When beta-silicon nitride is calculated with PW91 (remark: doubtful: it includes the strain energy of another functional's geometry), the heat of formation is -1.13 eV per atom. As measured, Si3N4 (P63/m) has a formation enthalpy of -828 kJ/mol (powder, 298.15 K, fluorine combustion calorimetry).